Simulation summary

Mg3Zn3TeS2Se3 (P31m) was studied in LDA, where its cell volume per atom equals 23.8 A^3/atom.

MgZnO2 (P3m1) ((0001) plane strained biaxially by +2.4%) was studied in PBE, where its cell volume per atom equals 12.5 A^3/atom.

Sr3PSb (Pmm2) was studied in PET-OMAD-S (machine-learned potential), where its cell volume per atom equals 39.7 A^3/atom.

BaSr2Sn3O9 (P4/mmm) ((001) plane strained biaxially by -1.6%) was studied in PET-OMAD-S+D3(BJ) (machine-learned potential), where its cell volume per atom equals 13.0 A^3/atom.

TiSi (Cmmm) was studied in PW91, where its cell volume per atom equals 14.8 A^3/atom.

Within GFN1-xTB (tight binding), Pb2SeTe (Pm) ((010) plane strained biaxially by -3%) is found to have a cell volume per atom of 27.3 A^3/atom.

Within MACE-MPA-0 (machine-learned potential), AuAg2 (Fm-3m) is found to have a cell volume per atom of 22.2 A^3/atom.

As2Te2O (R3m) was studied in SevenNet-l3i5+D3(BJ) (machine-learned potential), where its cell volume per atom equals 20.6 A^3/atom.

Within PBE, V2Ta3C5 (C2/m) is found to have a cell volume per atom of 10.5 A^3/atom.

Ge3SnO8 (C2/m) was studied in MACE-MPA-0+D3(BJ) (machine-learned potential), where its cell volume per atom equals 10.2 A^3/atom.

Experiment gives NiTi (P21/m) a volume of 13.73 Å³/atom (diffraction). B2 NiTi (Pm-3m) was studied in PET-OMat-S (machine-learned potential), where its cell volume per atom equals 13.6 A^3/atom.

TaNbC2 (P-6m2) was studied in LAK, where its cell volume per atom equals 13.5 A^3/atom.

Within CHGNet 0.3.0 (machine-learned potential), TiMoCN (P3m1) (-1% [1-100] uniaxial strain) is found to have a cell volume per atom of 10.3 A^3/atom.

SrCaRu2O6 (Fm-3m) was studied in PBE, where its cell volume per atom equals 12.2 A^3/atom.

Within CHGNet 0.3.0+D3(BJ) (machine-learned potential), Si3GeN4SeO (P1) ((100) plane strained biaxially by +0.75%) is found to have a cell volume per atom of 13.3 A^3/atom.

Experiment gives LiGe (I41/a) a volume of 17.23 Å³/atom (293 K, diffraction). Within SCAN, LiGe (Immm) is found to have a cell volume per atom of 19.3 A^3/atom.

Measurements on PbHfO3 (Pbam) find a volume of 14.10 Å³/atom (100 K, diffraction). PbHfO3 (P4mm) was studied in PBEsol, where its cell volume per atom equals 14.0 A^3/atom.

Within revPBE, Pd2Ge (P63/mmc) (at 3 GPa) is found to have a cell volume per atom of 15.4 A^3/atom.

Experiment gives Al (Fm-3m) a volume of 16.41 Å³/atom (diffraction). Within LDA, Al (Fm-3m) is found to have a cell volume per atom of 15.8 A^3/atom.

Experiment gives Cu (Fm-3m) a volume of 11.60 Å³/atom (diffraction). Within PET-OMat-S (machine-learned potential), Cu (Fm-3m) is found to have a cell volume per atom of 11.8 A^3/atom.

Within r2SCAN, half-Heusler ZrCoBi is found to have a cell volume per atom of 19.7 A^3/atom.

In2AlN3 (Imm2) (-3.6% uniaxial strain along [001]) was studied in SevenNet-l3i5+D3(BJ) (machine-learned potential), where its cell volume per atom equals 13.7 A^3/atom.

Within PBE, Mn3RuSi4 (R3) (at 4 GPa) is found to have a cell volume per atom of 11.8 A^3/atom.

When Be2Fe (P63/mmc) is measured, the volume is 8.84 Å³/atom (diffraction). Within PET-OMat-S (machine-learned potential), C14 Be2Fe is found to have a cell volume per atom of 8.5 A^3/atom.

Within rev-vdW-DF2, K2CdF2Cl2 (P4/mmm) is found to have a cell volume per atom of 25.7 A^3/atom.

Experiment gives Ge (Fd-3m) a volume of 22.63 Å³/atom (diffraction). Within GFN1-xTB (tight binding), diamond-cubic Ge (Fd-3m) is found to have a cell volume per atom of 24.4 A^3/atom.

Within r2SCAN, Sn2SiGeO8 (Imm2) is found to have a cell volume per atom of 10.4 A^3/atom.

PbSnZr2O6 (R3m) was studied in PBEsol, where its cell volume per atom equals 14.5 A^3/atom.

Within PBEsol, Nb3Mo3Al2 (R32) is found to have a cell volume per atom of 15.9 A^3/atom.

Within r2SCAN, PbGeC2 (P-4m2) is found to have a cell volume per atom of 14.9 A^3/atom.

Measurements on In (I4/mmm) find a volume of 26.02 Å³/atom (diffraction). body-centered tetragonal In was studied in PBE, where its cell volume per atom equals 27.5 A^3/atom.

As measured, YNbO4 (C2/c) at ambient pressure has a volume of 12.22 Å³/atom (diffraction). Within PBE, YNbO4 (Cmmm) (at 12 gigapascals) is found to have a cell volume per atom of 12.6 A^3/atom.